First-principles data

We ran DFT-HSE06 on Pb₃Cd₂S₅ [I4/mmm] (-1.5% (100) biaxial strain) and found that its volume is 23.9 Å³/atom.
When Y₃Tl [Pm3̄m] (-0.75% (111) biaxial strain) is calculated with DFT-PBEsol, the volume is 27.1 Å³/atom.
When Pb2Sb2Te3S2 [Cm] is calculated with DFT (LDA), the volume is 30.3 Å³/atom.
When TiAu3 [Pm-3m] is calculated with DFT-PBEsol, the volume is 17.0 Å³/atom.
In experiments on V (Im-3m), the volume is 13.83 Å³/atom (298 K, diffraction). We ran MS0 on V [P6₃/mmc] and found that its volume is 13.7 Å³/atom.
We ran PET-MAD-S 1.6 (machine-learned potential) on Nb₂Zr₂CN₃ [R3̄m] and found that its volume is 11.7 Å³/atom.
When Ti₆Ga₂O [Fm3̄m] is calculated with DFT-r2SCAN, the volume is 14.7 Å³/atom.
When CaScAl₆ [P4/mmm] (-3% (001) biaxial strain) is calculated with DFT-PBEsol, the volume is 17.2 Å³/atom.